ordered Ga0.5Al0.5P0.25As0.75 (space group No. 25) / r2SCAN meta-GGA (remark: without LO-TO splitting) / highest optical phonon frequency at Γ 424 cm^-1
Sc2P (space group P4/nmm) / DFT (PBEsol) (remark: without LO-TO splitting) / highest optical phonon frequency at Γ 324 cm^-1
CaO (space group No. 194) / r²SCAN+D4 (remark: without LO-TO splitting) / highest optical phonon frequency at Γ 539 cm^-1 [experiment: CaO (Fm-3m): highest zone-centre phonon 295 cm⁻¹ (infrared dielectric response)]
CH2As4 (space group No. 6) / rVV10 (remark: without LO-TO splitting) / highest optical phonon frequency at Γ 2974 cm^-1
La2Zn2AsSbO2 (space group No. 99) / r2SCAN meta-GGA (remark: without LO-TO splitting) / highest optical phonon frequency at Γ 409 cm^-1
ordered Ga0.5Al1.5NBi (space group No. 35) / DFT (PBEsol) (remark: without LO-TO splitting) / highest optical phonon frequency at Γ 754 cm^-1
ordered GaTe0.25S0.75 (space group No. 156), -2.25% (0001) biaxial strain / r²SCAN+D3(BJ) (remark: without LO-TO splitting) / highest optical phonon frequency at Γ 356 cm^-1
ordered Ga0.5Al0.5As (space group No. 166) / PET-MAD-S 1.6 (machine-learned potential) (remark: without LO-TO splitting) / highest optical phonon frequency at Γ 246 cm^-1
anticotunnite Li2O / DFT (PBEsol) (remark: without LO-TO splitting) / highest optical phonon frequency at Γ 670 cm^-1 [experiment: Li2O (antifluorite, Fm-3m): highest zone-centre phonon 520 cm⁻¹ (powder, Raman spectroscopy)]
IrSi2 (space group No. 64) / DFT (PBEsol) (remark: without LO-TO splitting) / highest optical phonon frequency at Γ 454 cm^-1
LaInF6 (space group No. 225) / r2SCAN meta-GGA (remark: without LO-TO splitting) / highest optical phonon frequency at Γ 591 cm^-1
ordered Cs0.5K0.5InPb (space group No. 99), sheared by +1.12% between the [100] and [001] axes / DFT (PBEsol) (remark: without LO-TO splitting) / highest optical phonon frequency at Γ 126 cm^-1
FeRhCoSi (space group No. 216) / HSE06 hybrid DFT (remark: without LO-TO splitting) / highest optical phonon frequency at Γ 288 cm^-1
L21 TiRu2Ge, sheared by +3.6% between the [110] and [001] axes / DFT (PBEsol) (remark: without LO-TO splitting) / highest optical phonon frequency at Γ 252 cm^-1
ordered In0.5Ga0.5P0.25As0.75 (space group No. 156), P = 2 GPa / HSE06 hybrid DFT (remark: without LO-TO splitting) / highest optical phonon frequency at Γ 344 cm^-1
Ag2CdGeS2Se2 (space group No. 42), fixed Ag2CdSnS2Se2 cell / DFT (PBEsol) (remark: without LO-TO splitting) / highest optical phonon frequency at Γ 312 cm^-1
Lu2HfN3 (space group No. 164), fixed Y2HfN3 cell / r2SCAN meta-GGA (remark: without LO-TO splitting) / highest optical phonon frequency at Γ 487 cm^-1
Mg2Pd2Al (space group No. 71), +1.5% [001] uniaxial strain / EAM (force field) (remark: doubtful: it relaxed to a cell whose proportions differ from the given one's by over 8%; without LO-TO splitting) / highest optical phonon frequency at Γ 299 cm^-1
Bi2STeBr2 (space group No. 156) / optPBE-vdW (remark: without LO-TO splitting) / highest optical phonon frequency at Γ 229 cm^-1
KMgCuS2 (space group No. 13), sheared by +3% between the [001] and [010] axes / r2SCAN meta-GGA (remark: without LO-TO splitting) / highest optical phonon frequency at Γ 415 cm^-1
Zn3Hg2Te5 (space group R3m) / PET-MAD-S 1.6 (machine-learned potential) (remark: without LO-TO splitting) / highest optical phonon frequency at Γ 193 cm^-1
VGeO4 (space group No. 82), -1% [001] uniaxial strain / HISS (remark: without LO-TO splitting) / highest optical phonon frequency at Γ 1023 cm^-1
LiThNS (space group R-3m), on the lattice of LiThNSe / r2SCAN meta-GGA (remark: without LO-TO splitting) / highest optical phonon frequency at Γ 560 cm^-1
GaBiO4 (space group Cmmm), +2.25% shear strain between [100] and [001] / r2SCAN meta-GGA (remark: without LO-TO splitting) / highest optical phonon frequency at Γ 706 cm^-1
SnSi3 (space group R-3m), -1.5% biaxial strain in the (0001) plane / DFT (PBEsol) (remark: without LO-TO splitting) / highest optical phonon frequency at Γ 478 cm^-1
ordered Mg0.2Zn0.8S0.2Se0.8 (space group No. 160) / DFT (PBEsol) (remark: without LO-TO splitting) / highest optical phonon frequency at Γ 334 cm^-1
Rh5Au (space group P4/mmm) / DFT (PBEsol) (remark: without LO-TO splitting) / highest optical phonon frequency at Γ 241 cm^-1
VMnGa2 (space group No. 216) / r2SCAN meta-GGA (remark: doubtful: a missing or small moment may come from starting with too little spin, or none; without LO-TO splitting) / highest optical phonon frequency at Γ 264 cm^-1
perovskite KZnF3 (space group No. 221), -1.5% (001) biaxial strain / DFT (PBEsol) (remark: without LO-TO splitting) / highest optical phonon frequency at Γ 465 cm^-1 [experiment: unstrained KZnF3 (cubic perovskite, Pm-3m): highest zone-centre phonon 440 cm⁻¹ (highest of three infrared-active f1u modes, infrared absorption)]
Mn2CoGe (space group No. 216) / HISS (remark: doubtful: the run may have ended in a false, metastable or unconverged electronic or spin state; without LO-TO splitting) / highest optical phonon frequency at Γ 271 cm^-1
Mg2ZnGa5 (space group No. 65) / r2SCAN meta-GGA (remark: without LO-TO splitting) / highest optical phonon frequency at Γ 250 cm^-1
Co2FeAl (space group No. 225), +0.75% [111] uniaxial strain / r2SCAN meta-GGA (remark: without LO-TO splitting) / highest optical phonon frequency at Γ 363 cm^-1